Simulation summary

Q: What does PET-OMat-S (machine-learned potential) give for Zr3TiFe2As3 (#38)?
A: The B_0 is 140 GPa.

Task: estimate the HSE06+D3(BJ) result for a two-dimensional structure of Hf4Se5Te3 (#6) (2 ML) (remark: doubtful: this k-mesh is coarse for a metal).
Answer: E_vac − E_CBM 4.9 eV

Task: estimate the PET-OMat-S (machine-learned potential) result for a Br dopant on a Te site (Br_Te) (site 2 of 2) in RhPd3Te6 (#146) (1/18 substitution).
Answer: ΔE_sub 0.0 eV

Task: estimate the DFT-PBEsol result for Li2Sc2Ti3RuO12 (#1).
Answer: density of electronic states g(E) within roughly 0.4 eV on either side of the Fermi level 0.192 states/eV per atom, DOS spin polarization near E_F -83.75 % and largest local magnetic moment (spin contribution) 1.353 μ_B

Task: estimate the HSE06+D3(BJ) result for a two-dimensional structure of NbFeSe2 (#14) (layer number N = 1) (remark: doubtful: it includes the strain energy of another functional's geometry).
Answer: E_f -0.5 eV per atom

Task: estimate the DD-r2SCANH result for Hf9Se2S16 (R3m) (far pair).
Answer: calculated largest E_g near the Fermi energy 2.148 eV and calculated energy separation between the highest filled and lowest empty states 2.148 eV

Q: What does DFT-r2SCAN give for delafossite AgAlO2 (#166)?
A: The atomic volume is 11 Å3/atom.
Measurements on AgAlO2 (P63/mmc) find a volume of 11.09 Å³/atom (diffraction).

Task: estimate the DFT-r2SCAN result for a Ti3Mo3Ge2Si(10-10) slab (#189) (d_slab = 12.0 Å).
Answer: density of electronic states g(E) within roughly 0.2 eV on either side of the Fermi level 0.714 states/eV per atom

Q: What does B3PW91 give for In4AsSb3 (#121)?
A: The calculated largest E_g near the Fermi energy is 0.729 eV and the calculated energy separation between the highest filled and lowest empty states is 0.729 eV.

Task: estimate the LDA (VWN) result for La4PtNiPd2 (#25).
Answer: density of electronic states g(E) within roughly 0.4 eV on either side of the Fermi level 0.779 states/eV per atom

Q: What does DD-r2SCANH give for a Nb dopant on a Hg site (Nb_Hg) in cinnabar-type HgSe (1/12 substitution) (remark: doubtful: the moment doesn't fit the electron count, so bands are partly filled on this k-mesh)?
A: The cell spin magnetic moment is 1.5 μ_B and the largest local magnetic moment (spin contribution) is 1.022 μ_B.

Task: estimate the HISS result for a RuNi3Cu2(11-20) slab (#156) (d_slab = 3.8 Å) (remark: doubtful).
Answer: E_vac − E_F 4.3 eV

Task: estimate the DFT-PBEsol result for Pt6In8Si (#148).
Answer: E_f -0.5 eV per atom

Q: What does DFT-r2SCAN give for a two-dimensional structure of TaMoTe4?
A: The unit cell dimension a is 3.382 Å, the b-axis length is 6.526 Å and the separation of the outermost nuclei along the surface normal is 4.234 Å.

Task: estimate the DFT-HSE06 result for MgHgZn2TeSe3 (#1).
Answer: average distance from Se to its 4 nearest neighbors 2.562 Å

Task: estimate the DFT-r2SCAN result for a vanadium dopant on a Cu site in 2H delafossite YCuO2 (1/8 substitution).
Answer: cell spin magnetic moment 2 μ_B